When cubic RuTe₂ is calculated with optB88-vdW (remark: without LO-TO splitting), the highest zone-center phonon is 220 cm-1. As measured, it has a highest zone-centre phonon of 247 cm⁻¹ (single crystal, 80 K, far-infrared reflectance peak).